Calculated properties

| crystal | space group | system | theory | remark | result | measured |
|---|---|---|---|---|---|---|
| SnPt₂YP | P4/nmm | - | SevenNet-0 (machine-learned potential) | - | formation energy -0.85 eV/atom | - |
| 1T-HfS2 | P-3m1 | +3.38% shear strain between [1-100] and [11-20] | DFT (LDA) | without LO-TO splitting | highest zone-center phonon 336 cm-1 | unstrained HfS2 (P-3m1): highest zone-centre phonon 336 cm⁻¹ (single crystal, Raman scattering) |
| HfZr5O6 | P-6 | - | PET-OMat-S (machine-learned potential) | - | shear modulus (Hill average) 113.5 GPa; Young's modulus (Hill average) 273.2 GPa; elastic constant C11 268.4 GPa; elastic constant C12 38.28 GPa; elastic constant C13 123.7 GPa; elastic constant C33 317.6 GPa | - |
| AlGaScN₃ | P3m1 | +1.8% shear strain between [1-100] and [11-20] | DFT-HSE06 | - | calculated band gap 2.50 eV | - |
| ordered Ga₀.₆₂₅Al₀.₃₇₅Se | P3m1 | +3.38% shear strain between [1-100] and [0001] | HSE06@PBE | - | calculated band gap 1.58 eV | - |
| In3AlO6 | R3 | - | DFT-PBE | doubtful | hole mass (harmonic mean over directions) 2.540 m_e | - |
| ordered WS₁.₅Se₀.₅ | - | isolated sheet | DFT-PBEsol | - | formation energy -0.83 eV/atom | - |
| Nb₂TaP₃ | I4/mmm | - | DFT-PBE | - | volume 16.3 Å³/atom | - |
| TiBiO₃ | Pm3̄m | at 2 GPa | DFT-PBEsol | - | density of states within about 0.2 eV of the Fermi level 0.446 states/eV per atom | - |
| antifluorite K₂Se | - | +3% biaxial strain in the (001) plane, other dimensions held | SevenNet-0 (machine-learned potential) | - | energy relative to the unstrained cell 8.290 meV/atom; mean in-plane stress, positive in tension 1.079 GPa | - |
| Al7N2P3As2 | Imm2 | - | PET-OMat-S (machine-learned potential) | without LO-TO splitting | highest zone-center phonon 530 cm-1 | - |
| Cu₃Ir₃V₂ | P4̄m2 | at 15 GPa | MACE-MPA-0 (machine-learned potential) | - | volume 12.5 Å³/atom | - |
| PdIrSi₂ | Pmn2₁ | +3% biaxial strain in the (001) plane | DFT-PBE | - | density of states within about 0.2 eV of the Fermi level 0.195 states/eV per atom; energy relative to the unstrained cell 23.85 meV/atom; mean in-plane stress, positive in tension 8.286 GPa | - |
| GeSiO4 | P21 | +1.5% biaxial strain in the (001) plane | DFT-PBE | - | longest distance from Ge to its first shell of neighbours 1.769 Å; strain normal to the (001) plane -0.246 % | - |
| SiGe₂C | P4̄m2 | +0.5% uniaxial strain along [100] | DFT-PBE | - | volume 17.0 Å³/atom | - |
| Ge₄P₂BrCl | - | isolated sheet | DFT-PBEsol | doubtful | electron affinity 4.24 eV | - |
| WSnO4 | Pnna | - | DFT-r2SCAN | - | lattice constant a 5.615 Å; lattice constant b 11.76 Å; lattice constant c 5.013 Å; density 7.353 g/cm³; mean distance to the nearest neighbour 1.903 Å; shortest distance from Sn to its first shell of neighbours 2.182 Å | a = 5.627, b = 11.649, c = 4.997 Å (diffraction, on the paper's own axes) |
| Ge₂Si | I4̄m2 | +2% biaxial strain in the (110) plane, other dimensions held | DFT-PBEsol | - | hole mass (harmonic mean over directions) 0.070 m_e; energy relative to the unstrained cell 9.388 meV/atom; mean in-plane stress, positive in tension 3.307 GPa | - |
| RbCu4S3 | P4/mmm | +3.6% shear strain between [110] and [001] | DFT (LDA) | - | density of states within about 0.2 eV of the Fermi level 0.502 states/eV per atom | - |
| B2 RuSc | - | +3% uniaxial strain along [110] | PW91 | - | density of states within about 0.2 eV of the Fermi level 0.926 states/eV per atom; mean Fermi velocity 5.111 10⁵ m/s; energy relative to the unstrained cell 6.091 meV/atom; uniaxial stress, positive in tension 3.817 GPa | - |
| FeO | Fm-3m | - | DFT-r2SCAN | - | density of states within about 0.2 eV of the Fermi level 0.588 states/eV per atom; mean Fermi velocity 3.261 10⁵ m/s; spin polarisation near the Fermi level -99.97 %; largest spin moment on one atom 3.676 μB | ordered moment 4.03 μB (for Fe, for the composition Fe₀.₉₉O, at 8 K, by neutron diffraction, on a powder) |
| TaTiLaO₆ | Pna2₁ | -2.25% biaxial strain in the (001) plane, other dimensions held | DFT-PBE | - | electron effective mass 1.70 m_e | - |
| V₂TiRuO₈ | Cm | on the lattice of HfTiV2O8 | DFT-PBEsol | - | density of states within about 0.4 eV of the Fermi level 0.329 states/eV per atom; spin polarisation near the Fermi level 26.87 %; largest spin moment on one atom 0.267 μB | - |
| zircon-type ScPO4 | I41/amd | -0.75% uniaxial strain along [110] | DFT-PBE | doubtful | hole mass (harmonic mean over directions) 2.451 m_e | - |
| MoCrN₂ | P3m1 | P3m1 order with 19% unlike pairs | DFT-PBE | - | volume 9.1 Å³/atom | - |
| Cu₄FeCrGe₂ | R3̄m | - | DFT-PBE | - | density of states within about 0.2 eV of the Fermi level 0.610 states/eV per atom; spin polarisation near the Fermi level -32.80 %; largest spin moment on one atom 3.348 μB | - |
| GaB₂N₃ | Cmcm | - | DFT (LDA) | doubtful: it includes the strain energy of another functional's geometry | formation energy -0.84 eV/atom | - |
| Al₂WTi | Pmmm | +2.25% shear strain between [001] and [010] | PET-OMat-S (machine-learned potential) | - | energy relative to the unstrained cell 2.522 meV/atom; shear stress 2.283 GPa | - |
| AlMgTi₆C₂ | P4/mmm | - | PW91 | - | calculated band gap 0.00 eV | - |
| Ga₄Al₂P₃As₃ | P1 | -3% uniaxial strain along [010] | PBEsol+D3(BJ) | - | calculated band gap 0.95 eV | - |
| Mo₃TaS₈ | P6̄m2 | +1.5% biaxial strain in the (0001) plane | GFN1-xTB (tight binding) | doubtful: it relaxed to a cell whose proportions differ from the given one's by over 8% | density of states within about 0.4 eV of the Fermi level 0.226 states/eV per atom; energy relative to the unstrained cell 4.813 meV/atom; mean in-plane stress, positive in tension 2.740 GPa | - |
| SnAlCu₃Ag₃ | Pm | - | DFT-r2SCAN | - | shortest distance from Ag to its first shell of neighbours 2.729 Å; longest distance from Ag to its first shell of neighbours 3.141 Å | - |